Computed values

GeC in R-3m, +1.2% biaxial strain in the (0001) plane by PBEsol on HSE06 bands + spin-orbit coupling → isotropic average of the electron mobility at T = 300 K 358.6 cm²/(V s), mean electron mobility in the plane of strain at 300 K 303.9 cm²/(V s)
C1 Si1 in P3m1, +0.75% (0001) biaxial strain by PBEsol on HSE06 bands + spin-orbit coupling → isotropic average of the electron mobility at T = 300 K 719.9 cm²/(V s), mean electron mobility in the plane of strain at 300 K 594.8 cm²/(V s), μ_e,⊥(300 K) along the strain-plane normal 970.1 cm²/(V s), 300 K hole mobility μ_p, avg. over crystal directions 115.9 cm²/(V s), average hole mobility in the strained plane at 300 K 172.2 cm²/(V s), hole mobility μ_h normal to the plane of strain at 300 K 3.196 cm²/(V s) [expt.: unstrained C1 Si1 (4H, P63mc): electron mobility = 950 cm²/(V s) (300 K, drift mobility); unstrained C1 Si1 (phase not stated): hole mobility = 40 cm²/(V s) (300 K, drift mobility, highest value obtained)]
N2 Si1 Zn1 in P3m1 by PBEsol on HSE06 bands + spin-orbit coupling → isotropic average of the electron mobility at T = 300 K 461.7 cm²/(V s), μ_e,ab (300 K) 488.5 cm²/(V s), c-axis electron mobility at 300 K 408.1 cm²/(V s), mean electron mobility in the plane of strain at 300 K 488.5 cm²/(V s), μ_e,⊥(300 K) along the strain-plane normal 408.1 cm²/(V s), 300 K hole mobility μ_p, avg. over crystal directions 28.72 cm²/(V s)
beryllium carbide (Be2C) in Fm-3m, -0.8% (001) biaxial strain by PBEsol on HSE06 bands + spin-orbit coupling → isotropic average of the electron mobility at T = 300 K 2390 cm²/(V s), mean electron mobility in the plane of strain at 300 K 2063 cm²/(V s), μ_e,⊥(300 K) along the strain-plane normal 3045 cm²/(V s), 300 K hole mobility μ_p, avg. over crystal directions 1021 cm²/(V s), average hole mobility in the strained plane at 300 K 942.6 cm²/(V s)
zinc-blende GaSb in F-43m, -3.6% biaxial strain in the (001) plane by PBEsol on HSE06 bands + spin-orbit coupling → isotropic average of the electron mobility at T = 300 K 1308 cm²/(V s), mean electron mobility in the plane of strain at 300 K 1256 cm²/(V s), μ_e,⊥(300 K) along the strain-plane normal 1413 cm²/(V s), 300 K hole mobility μ_p, avg. over crystal directions 5769 cm²/(V s), average hole mobility in the strained plane at 300 K 7115 cm²/(V s), hole mobility μ_h normal to the plane of strain at 300 K 3077 cm²/(V s) [expt.: unstrained GaSb (cubic, F-43m): electron mobility = 4000 cm²/(V s) (300 K); unstrained GaSb (zinc blende, F-43m): hole mobility = 0.085 m²/(V s) (298 K)]
sphalerite-type CdSe by PBEsol on HSE06 bands + spin-orbit coupling → isotropic average of the electron mobility at T = 300 K 754.6 cm²/(V s), mean electron mobility in the plane of strain at 300 K 754.6 cm²/(V s), μ_e,⊥(300 K) along the strain-plane normal 754.6 cm²/(V s), 300 K hole mobility μ_p, avg. over crystal directions 49.93 cm²/(V s), average hole mobility in the strained plane at 300 K 49.93 cm²/(V s), hole mobility μ_h normal to the plane of strain at 300 K 49.93 cm²/(V s) [expt.: electron mobility = 500 cm²/(V s) (β, single crystal, 300 K, largest measured, nearly pure), hole mobility = 10 cm²/(V s) (zincblende, intrinsic)]
gallium phosphide (GaP), under 0.5 GPa by PBEsol on HSE06 bands + spin-orbit coupling → isotropic average of the electron mobility at T = 300 K 281.0 cm²/(V s), 300 K hole mobility μ_p, avg. over crystal directions 244.1 cm²/(V s) [expt.: GaP (F-43m) at ambient pressure: electron mobility = 150 cm²/(V s) (298 K); GaP (zincblende, F-43m) at ambient pressure: hole mobility = 150 cm²/(V s) (300 K)]
Al1 B1 P2 in R3m, -0.5% (11-20) biaxial strain by PBEsol on HSE06 bands + spin-orbit coupling (remark: doubtful) → isotropic average of the electron mobility at T = 300 K 487.9 cm²/(V s), mean electron mobility in the plane of strain at 300 K 501.2 cm²/(V s), 300 K hole mobility μ_p, avg. over crystal directions 337.6 cm²/(V s), average hole mobility in the strained plane at 300 K 372.5 cm²/(V s), hole mobility μ_h normal to the plane of strain at 300 K 267.8 cm²/(V s)
antifluorite Na2Se by PBEsol on HSE06 bands + spin-orbit coupling → isotropic average of the electron mobility at T = 300 K 103.6 cm²/(V s), mean electron mobility in the plane of strain at 300 K 103.6 cm²/(V s), μ_e,⊥(300 K) along the strain-plane normal 103.6 cm²/(V s)
zinc oxide (ZnO) in F-43m, +1% (001) biaxial strain by PBEsol on HSE06 bands + spin-orbit coupling → isotropic average of the electron mobility at T = 300 K 314.3 cm²/(V s), mean electron mobility in the plane of strain at 300 K 313.5 cm²/(V s), μ_e,⊥(300 K) along the strain-plane normal 315.9 cm²/(V s) [expt.: unstrained ZnO (wurtzite, P63mc): electron mobility = 200 cm²/(V s) (bulk)]
zinc-blende AlAs in F-43m, at 4 GPa by PBEsol on HSE06 bands + spin-orbit coupling → isotropic average of the electron mobility at T = 300 K 538.1 cm²/(V s), 300 K hole mobility μ_p, avg. over crystal directions 201.6 cm²/(V s) [expt.: AlAs (cubic, F-43m) at ambient pressure: electron mobility = 180 cm²/(V s) (300 K); AlAs (zincblende, F-43m) at ambient pressure: hole mobility = 0.02 m²/(V s) (298 K)]
wurtzite ZnS in P6_3mc, +2.25% (0001) biaxial strain by PBEsol on HSE06 bands + spin-orbit coupling → isotropic average of the electron mobility at T = 300 K 413.5 cm²/(V s), mean electron mobility in the plane of strain at 300 K 415.8 cm²/(V s), μ_e,⊥(300 K) along the strain-plane normal 408.7 cm²/(V s), 300 K hole mobility μ_p, avg. over crystal directions 54.66 cm²/(V s), average hole mobility in the strained plane at 300 K 34.18 cm²/(V s), hole mobility μ_h normal to the plane of strain at 300 K 95.61 cm²/(V s) [expt.: ZnS (cubic, -43m, F-43m): electron mobility = 165 cm²/(V s) (300 K, undoped); unstrained ZnS (cubic, F-43m): hole mobility = 0.001 m²/(V s), or 10 cm²/(V s) (298 K)]
ScInN2 in P3m1, -2% biaxial strain in the (0001) plane by PBEsol on HSE06 bands + spin-orbit coupling → isotropic average of the electron mobility at T = 300 K 665.1 cm²/(V s), mean electron mobility in the plane of strain at 300 K 785.8 cm²/(V s), μ_e,⊥(300 K) along the strain-plane normal 423.8 cm²/(V s), 300 K hole mobility μ_p, avg. over crystal directions 22.49 cm²/(V s), average hole mobility in the strained plane at 300 K 33.46 cm²/(V s)
S1 Te1 Zn2 in P-4m2, +3% (001) biaxial strain by PBEsol on HSE06 bands + spin-orbit coupling → isotropic average of the electron mobility at T = 300 K 512.2 cm²/(V s), mean electron mobility in the plane of strain at 300 K 490.8 cm²/(V s), μ_e,⊥(300 K) along the strain-plane normal 555.1 cm²/(V s), 300 K hole mobility μ_p, avg. over crystal directions 120.0 cm²/(V s), average hole mobility in the strained plane at 300 K 144.1 cm²/(V s), hole mobility μ_h normal to the plane of strain at 300 K 71.75 cm²/(V s)
GaAlN2 in P4/mmm by PBEsol on HSE06 bands + spin-orbit coupling → isotropic average of the electron mobility at T = 300 K 1006 cm²/(V s), μ_e,ab (300 K) 915.7 cm²/(V s), c-axis electron mobility at 300 K 1186 cm²/(V s), electron mobility along the stress direction at 300 K 915.7 cm²/(V s), μ_n (⊥ stress, avg., 300 K) 1051 cm²/(V s) [expt.: Al0.5Ga0.5N (alloy, P63mc): electron mobility = 33.6 cm²/(V s) (film, doped, 1.4e+18 carriers per cm³, 295 K, Hall mobility, van der Pauw Hall effect)]
rock-salt MgS in Fm-3m, shear strain of +3% between the [110] and [001] directions by PBEsol on HSE06 bands + spin-orbit coupling → isotropic average of the electron mobility at T = 300 K 140.2 cm²/(V s), 300 K hole mobility μ_p, avg. over crystal directions 30.40 cm²/(V s)
MgZnO2 in R3m by PBEsol on HSE06 bands + spin-orbit coupling → isotropic average of the electron mobility at T = 300 K 197.8 cm²/(V s), μ_e,ab (300 K) 196.6 cm²/(V s), c-axis electron mobility at 300 K 200.3 cm²/(V s), electron mobility along the stress direction at 300 K 196.6 cm²/(V s), μ_n (⊥ stress, avg., 300 K) 198.4 cm²/(V s)
wurtzite GaN in P63mc, -1.5% biaxial strain in the (0001) plane by PBEsol on HSE06 bands + spin-orbit coupling → isotropic average of the electron mobility at T = 300 K 1568 cm²/(V s), mean electron mobility in the plane of strain at 300 K 1572 cm²/(V s), μ_e,⊥(300 K) along the strain-plane normal 1562 cm²/(V s), 300 K hole mobility μ_p, avg. over crystal directions 72.31 cm²/(V s), average hole mobility in the strained plane at 300 K 84.21 cm²/(V s), hole mobility μ_h normal to the plane of strain at 300 K 48.51 cm²/(V s) [expt.: unstrained GaN (P63mc): hole mobility = 10 cm²/(V s); unstrained GaN (wurtzite, P63mc): electron mobility = 1200 cm²/(V s) (bulk)]
1T-SnSSe, +1% (0001) biaxial strain by PBEsol on HSE06 bands + spin-orbit coupling → isotropic average of the electron mobility at T = 300 K 97.19 cm²/(V s), mean electron mobility in the plane of strain at 300 K 93.53 cm²/(V s), μ_e,⊥(300 K) along the strain-plane normal 104.5 cm²/(V s), 300 K hole mobility μ_p, avg. over crystal directions 33.16 cm²/(V s), average hole mobility in the strained plane at 300 K 15.24 cm²/(V s), hole mobility μ_h normal to the plane of strain at 300 K 68.99 cm²/(V s)
B2 N1 P1 in I-42d, +1.5% (110) biaxial strain by PBEsol on HSE06 bands + spin-orbit coupling → isotropic average of the electron mobility at T = 300 K 565.9 cm²/(V s), mean electron mobility in the plane of strain at 300 K 562.3 cm²/(V s), μ_e,⊥(300 K) along the strain-plane normal 573.1 cm²/(V s), 300 K hole mobility μ_p, avg. over crystal directions 168.0 cm²/(V s), average hole mobility in the strained plane at 300 K 119.1 cm²/(V s), hole mobility μ_h normal to the plane of strain at 300 K 265.9 cm²/(V s)
hexagonal Li3P in P63/mmc, +2% biaxial strain in the (11-20) plane by PBEsol on HSE06 bands + spin-orbit coupling → isotropic average of the electron mobility at T = 300 K 219.4 cm²/(V s), mean electron mobility in the plane of strain at 300 K 226.1 cm²/(V s), μ_e,⊥(300 K) along the strain-plane normal 206.0 cm²/(V s), 300 K hole mobility μ_p, avg. over crystal directions 57.88 cm²/(V s), average hole mobility in the strained plane at 300 K 30.68 cm²/(V s), hole mobility μ_h normal to the plane of strain at 300 K 112.3 cm²/(V s)
B3 AlP, [111] axis strained uniaxially by -1% by PBEsol on HSE06 bands + spin-orbit coupling → isotropic average of the electron mobility at T = 300 K 522.1 cm²/(V s), electron mobility along the stress direction at 300 K 478.6 cm²/(V s), μ_n (⊥ stress, avg., 300 K) 543.8 cm²/(V s), 300 K hole mobility μ_p, avg. over crystal directions 168.5 cm²/(V s), 300 K mobility of holes in the loading direction 377.0 cm²/(V s), average hole mobility perpendicular to the stress at 300 K 64.20 cm²/(V s) [expt.: unstrained AlP (zincblende, F-43m): electron mobility = 80 cm²/(V s) (300 K, high-purity)]
beryllium telluride (BeTe) in F-43m by PBEsol on HSE06 bands + spin-orbit coupling → isotropic average of the electron mobility at T = 300 K 458.2 cm²/(V s), mean electron mobility in the plane of strain at 300 K 458.2 cm²/(V s), μ_e,⊥(300 K) along the strain-plane normal 458.2 cm²/(V s), 300 K hole mobility μ_p, avg. over crystal directions 620.8 cm²/(V s), average hole mobility in the strained plane at 300 K 620.8 cm²/(V s), hole mobility μ_h normal to the plane of strain at 300 K 620.8 cm²/(V s) [expt.: hole mobility = 20 cm²/(V s) (zincblende, 298 K)]
Al1 As2 B1 in R3m by PBEsol on HSE06 bands + spin-orbit coupling → isotropic average of the electron mobility at T = 300 K 388.5 cm²/(V s), μ_e,ab (300 K) 355.8 cm²/(V s), c-axis electron mobility at 300 K 454.0 cm²/(V s), mean electron mobility in the plane of strain at 300 K 355.8 cm²/(V s), μ_e,⊥(300 K) along the strain-plane normal 454.0 cm²/(V s), 300 K hole mobility μ_p, avg. over crystal directions 632.4 cm²/(V s)
Zn2SSe in P3m1, +1.6% biaxial strain in the (0001) plane by PBEsol on HSE06 bands + spin-orbit coupling → isotropic average of the electron mobility at T = 300 K 455.9 cm²/(V s), mean electron mobility in the plane of strain at 300 K 455.0 cm²/(V s), μ_e,⊥(300 K) along the strain-plane normal 457.6 cm²/(V s), 300 K hole mobility μ_p, avg. over crystal directions 63.21 cm²/(V s), average hole mobility in the strained plane at 300 K 82.05 cm²/(V s), hole mobility μ_h normal to the plane of strain at 300 K 25.54 cm²/(V s)
Al2PSb in P-4m2, -1% uniaxial strain along [100] by PBEsol on HSE06 bands + spin-orbit coupling (remark: doubtful) → isotropic average of the electron mobility at T = 300 K 678.3 cm²/(V s), μ_n (⊥ stress, avg., 300 K) 749.1 cm²/(V s), 300 K hole mobility μ_p, avg. over crystal directions 614.4 cm²/(V s), 300 K mobility of holes in the loading direction 1012 cm²/(V s), average hole mobility perpendicular to the stress at 300 K 415.6 cm²/(V s)
magnesium zinc oxide (MgZn2O3) in P3m1, [0001] axis strained uniaxially by +1% by PBEsol on HSE06 bands + spin-orbit coupling → isotropic average of the electron mobility at T = 300 K 210.9 cm²/(V s), electron mobility along the stress direction at 300 K 221.2 cm²/(V s), μ_n (⊥ stress, avg., 300 K) 205.8 cm²/(V s)
InBPSb in R3m, -1.5% biaxial strain in the (0001) plane by PBEsol on HSE06 bands + spin-orbit coupling → isotropic average of the electron mobility at T = 300 K 258.0 cm²/(V s), mean electron mobility in the plane of strain at 300 K 211.5 cm²/(V s), μ_e,⊥(300 K) along the strain-plane normal 350.9 cm²/(V s), 300 K hole mobility μ_p, avg. over crystal directions 909.1 cm²/(V s), average hole mobility in the strained plane at 300 K 1190 cm²/(V s), hole mobility μ_h normal to the plane of strain at 300 K 346.7 cm²/(V s)
B1 SrSe, shear strain of +6.75% between the [001] and [110] directions by PBEsol on HSE06 bands + spin-orbit coupling → isotropic average of the electron mobility at T = 300 K 53.86 cm²/(V s), 300 K hole mobility μ_p, avg. over crystal directions 36.03 cm²/(V s)
Al2 As1 Sb1 in P-4m2, -0.75% (001) biaxial strain by PBEsol on HSE06 bands + spin-orbit coupling → isotropic average of the electron mobility at T = 300 K 1443 cm²/(V s), mean electron mobility in the plane of strain at 300 K 1477 cm²/(V s), μ_e,⊥(300 K) along the strain-plane normal 1376 cm²/(V s)
Ga1 H1 Si1 Sr1 in P3m1 by PBEsol on HSE06 bands + spin-orbit coupling → isotropic average of the electron mobility at T = 300 K 250.4 cm²/(V s), μ_e,ab (300 K) 323.0 cm²/(V s), c-axis electron mobility at 300 K 105.3 cm²/(V s), 300 K hole mobility μ_p, avg. over crystal directions 249.4 cm²/(V s), hole mobility in the ab plane at 300 K 271.5 cm²/(V s), hole drift mobility μ_p (∥ c, T = 300 K) 205.3 cm²/(V s)
yttrium gallium nitride (YGaN2) in P-4m2 by PBEsol on HSE06 bands + spin-orbit coupling (remark: doubtful) → isotropic average of the electron mobility at T = 300 K 503.9 cm²/(V s), μ_e,ab (300 K) 490.9 cm²/(V s), mean electron mobility in the plane of strain at 300 K 490.9 cm²/(V s), hole drift mobility μ_p (∥ c, T = 300 K) 58.23 cm²/(V s), hole mobility μ_h normal to the plane of strain at 300 K 58.23 cm²/(V s)